DFT results

| Crystal | Symmetry | System | Method | Remark | Result | measured |
|---|---|---|---|---|---|---|
| CaMg2Al2N4 | Cm | neutral Mg vacancy (3-fold site), 27-atom cell | mTASK | - | theoretical widest gap near the Fermi level 2.902 eV; theoretical gap between filled and empty levels 0.091 eV | - |
| Sb6 Se1 Te8 | P3m1 | - | r²SCAN+D4 | - | theoretical widest gap near the Fermi level 0.269 eV; theoretical gap between filled and empty levels 0.269 eV | - |
| MgCdHgS3 | Cm | - | TASK | - | theoretical widest gap near the Fermi level 2.236 eV; theoretical gap between filled and empty levels 2.236 eV | - |
| RbCrSnSe4 | Pm | - | HSE06 hybrid DFT | - | theoretical widest gap near the Fermi level 0.685 eV; theoretical gap between filled and empty levels 0.685 eV; largest spin moment on one atom 3.158 μB | - |
| KAgF4 (potassium tetrafluoroargentate(III)) | I4/mcm | Hg substituting for Ag, site fraction 1/4 | HSE06 hybrid DFT | - | theoretical widest gap near the Fermi level 2.869 eV; theoretical gap between filled and empty levels 2.259 eV; net spin moment of the cell 1 μB; largest spin moment on one atom 0.372 μB | - |
| Hf1 S6 Se2 Sn3 | P3m1 | neutral missing S atom (site 2 of 6), cell size N_atoms = 36 | Hartree-Fock | - | theoretical widest gap near the Fermi level 6.739 eV; theoretical gap between filled and empty levels 6.739 eV | - |
| Hf1 Pt2 S6 | R-3 | Zr substituting for Hf, site fraction 1/4 | HSE06+D3(BJ) | - | theoretical widest gap near the Fermi level 2.163 eV; theoretical gap between filled and empty levels 2.163 eV | - |
| Ca1 O12 Pd3 Ti4 | Im-3 | Sb substituting for Ti, site fraction 1/8 | r²SCAN-L | - | theoretical widest gap near the Fermi level 0.686 eV; theoretical gap between filled and empty levels 0.000 eV | - |
| As2 Se5 Sn2 | P-3m1 | S substituting for Se (next to 3 As), site fraction 1/20 | HSE06 hybrid DFT | doubtful: the cells may differ in a second way, such as a distortion that only some of them made, so their differences needn't come from the stated change | theoretical widest gap near the Fermi level 0.360 eV | - |
| Al1 Cu2 Ga1 O4 | Pmma | - | evGW0@r²SCAN | - | theoretical widest gap near the Fermi level 2.969 eV; theoretical gap between filled and empty levels 2.969 eV | CuAl0.5Ga0.5O2 (alloy, R-3m): band gap 2.84 eV (optical absorption) |
| Br1 H1 I1 Y1 | P63mc | - | GW (G₀W₀@r²SCAN) | - | theoretical widest gap near the Fermi level 4.840 eV; theoretical gap between filled and empty levels 4.840 eV | - |
| CsVS2O8 | P-3 | neutral O vacancy (2-fold site), 36-atom cell | HISS | doubtful | theoretical widest gap near the Fermi level 4.131 eV | - |
| Pb8 S5 Se3 | P2/m | - | sX-LDA | - | theoretical widest gap near the Fermi level 0.484 eV; theoretical gap between filled and empty levels 0.484 eV | - |
| Cd3Zn2SSe4 | Cm | neutral Zn interstitial, 30-atom cell | HSE06 hybrid DFT | - | theoretical widest gap near the Fermi level 0.889 eV; theoretical gap between filled and empty levels 0.889 eV | - |
| Ge2 La1 Nb1 O8 | I-4 | - | r2SCAN meta-GGA | - | theoretical widest gap near the Fermi level 3.020 eV; theoretical gap between filled and empty levels 3.020 eV | - |
| Be1 Sb2 | C2/c | - | HSE06 hybrid DFT | - | theoretical widest gap near the Fermi level 0.675 eV; theoretical gap between filled and empty levels 0.675 eV | - |